Calculated properties

La3Pt3InGa2 (Amm2, No. 38)
functional: DFT (r2SCAN)
elastic Debye temperature θD: 183.0 K

LaCoBN (P4/nmm), (100) surface, 9.2 Å film
functional: DFT-PBEsol
calculated E_gap: 0.00 eV

FeCo2F6 (P-31m, No. 162)
functional: DFT-PBEsol
cell length a: 4.938 Å
unit-cell parameter c: 4.743 Å

NaTaBr6 (C2/m, No. 12)
functional: r²SCAN+D3(BJ)
V/N: 30.9 A^3/atom

Mn2AuC (R-3m), (11-20) surface, 5.8 Å film
functional: DFT-PBEsol
net spin moment: 1.24 μB per atom

Sc8MnFeAl6 (I4/mmm, No. 139)
functional: PET-OMat-S (machine-learned potential)
bulk modulus B: 82 GPa

HfZrO (P3m1, No. 156)
functional: hybrid DFT (HSE06)
remark: doubtful: it includes the strain energy of another functional's geometry
E_form: -1.86 eV/atom

FrRbO4(010) surface (C2/m, No. 12), 8.5 Å film
functional: DFT-PBEsol
workfunction: 3.54 eV

Cd5ZnTe6(10-10) surface (P31m, No. 157), 6.8 Å film
functional: DFT-PBEsol
calculated E_gap: 1.83 eV

Pt4Pd3(100) surface (Immm, No. 71), 6.9 Å film
functional: hybrid DFT (HSE06)
N(E) within ~0.2 eV of EF: 0.927 states/eV per atom

Mg2SSe(110) surface (I-42d, No. 122), 12.3 Å film
functional: DFT (r2SCAN)
surface energy: 0.60 J m-2

nickel monoaluminide (I4_1/amd, No. 141), gallium dopant on an aluminum site, 1 in 18
functional: MS-B86bl
remark: doubtful: it includes the strain energy of another functional's geometry
substitutional energy: 0.35 eV

Ba2CdBi2(100) surface (Cmc2_1, No. 36), 10.0 Å film
functional: hybrid DFT (HSE06)
calculated Eg (direct): 0.795 eV

gadolinium niobate(101) surface (I4_1/a, No. 88), 14.2 Å film
functional: DFT (r2SCAN)
net spin moment: 1.17 μB per atom

Mg2HgZnS4 (I-42m, No. 121)
functional: MACE-MPA-0 (machine-learned potential)
second-order elastic constant C44: 30.56 GPa
Poisson's ratio (Hill): 0.338
aggregate compressional wave velocity VP: 4.661 km s⁻¹
transverse sound velocity vt of the polycrystalline aggregate: 2.306 km s⁻¹
elastic Debye temperature θD: 269.9 K

LaPdNiSb2 (P4/nmm, No. 129), neutral palladium vacancy, 30-atom cell, from the pure elements
functional: vdW-DF2
remark: doubtful: it includes the strain energy of another functional's geometry
ΔEf: 0.25 eV

MgPd2(100) surface (Pnma, No. 62), 10.9 Å film
functional: DFT (r2SCAN)
average nearest-neighbor distance: 2.659 Å
z_max − z_min of the slab's atomic positions: 9.892 Å
smallest interatomic separation: 2.627 Å

Sr2PdCuAs2(11-20) surface (P-6m2, No. 187), 8.4 Å film
functional: DFT-PBEsol
workfunction: 3.73 eV

copper indium sulfide (Pnma, No. 62)
functional: DFT-PBEsol
E_form: -0.46 eV/atom
experiment: CuInS2 (I-42d): formation enthalpy -221.7 kJ/mol

CsAuZnTe2 (C2/m, No. 12)
functional: DD-r²SCANH
calculated largest Eg near the Fermi energy: 2.620 eV
calculated occupied-unoccupied gap: 2.620 eV

Ba2YbReO6 (Fm-3m)
functional: DFT (r2SCAN)
cell length a: 8.336 Å

CoCuIn (Cmcm, No. 63)
functional: hybrid DFT (HSE06)
N(E) within ~0.4 eV of EF: 0.312 states/eV per atom
largest local spin magnetic moment μ_spin: 1.962 μ_B

Zr2Ir3PtSi4 (P-4m2)
functional: DFT (r2SCAN)
N(E) within ~0.4 eV of EF: 0.360 states/eV per atom

Rh3Cu (I4/mmm, No. 139)
functional: DFT-PBEsol
N(E) within ~0.2 eV of EF: 1.540 states/eV per atom
arithmetic mean of the Voigt and Reuss shear moduli: 110.5 GPa
Hill-averaged Young's modulus: 290.1 GPa
second-order elastic constant C11: 358.4 GPa
second-order elastic constant C12: 210.2 GPa
second-order elastic constant C13: 206.5 GPa

Cd8SeTe7 (P3m1, No. 156), arsenic dopant on a selenium site, 1 in 4
functional: DFT-PBEsol
substitutional energy: 1.81 eV

AgHg2I5 (P1, No. 1), neutral silver vacancy, 32-atom cell
functional: DFT-PBEsol
mean outward relaxation of the nearest neighbours around the defect: 0.060 Å
maximum host-atom displacement Δr_max: 1.574 Å

Co4Cu3(11-20) surface (R-3m, No. 166), 3.7 Å film
functional: DFT (r2SCAN)
workfunction: 4.35 eV

Ba2GeTe5 (Cm, No. 8), neutral interstitial tellurium, 32-atom cell, from the pure elements
functional: hybrid DFT (HSE06)
remark: doubtful: it includes the strain energy of another functional's geometry
ΔEf: 0.83 eV

SrMgInAl2 (Imm2, No. 44), neutral oxygen interstitial defect, 25-atom cell, from the pure elements
functional: r²SCAN+D3(BJ)
ΔEf: -4.14 eV

Sc3Pd2In3(10-10) surface (P-62m, No. 189), 12.8 Å film
functional: r²SCAN+rVV10+SOC
remark: doubtful: it includes the strain energy of another functional's geometry
surface energy: 1.74 J m-2

YInGaN3 (P2_1, No. 4)
functional: DFT-PBEsol
elastic Debye temperature θD: 382.9 K

corundum-type In2O3 (R-3c)
functional: HLE17
calculated Eg (direct): 2.121 eV
experiment: In2O3 (cubic, Ia-3): band gap 2.8 eV